DFT results

Formula  Symmetry  System  Method  Remark  Result  experimental value
B3 AlSb  -  -2% uniaxial strain along [111]  DFT (PBE)  -  volume 29.9 Å³ per atom  unstrained AlSb (F-43m): volume 28.86 Å³/atom (diffraction)
ScTaPd2Pb2  R3m  -  DFT (PBE)  doubtful  hole mass (harmonic mean over directions) 0.881 m_e  -
FeCoMnNi  Pmmm  -2% uniaxial strain along [100]  DFT (PBE)  -  net moment 1.02 μB per atom  unstrained FeCoMnNi (fcc, Fm-3m): saturation moment per atom 0.19 μB (as-cast, not at 0 K)
GeSi5  I-4m2  -2.25% biaxial strain in the (001) plane, other dimensions held  HSE06@PBE  -  computed band gap 0.96 eV  -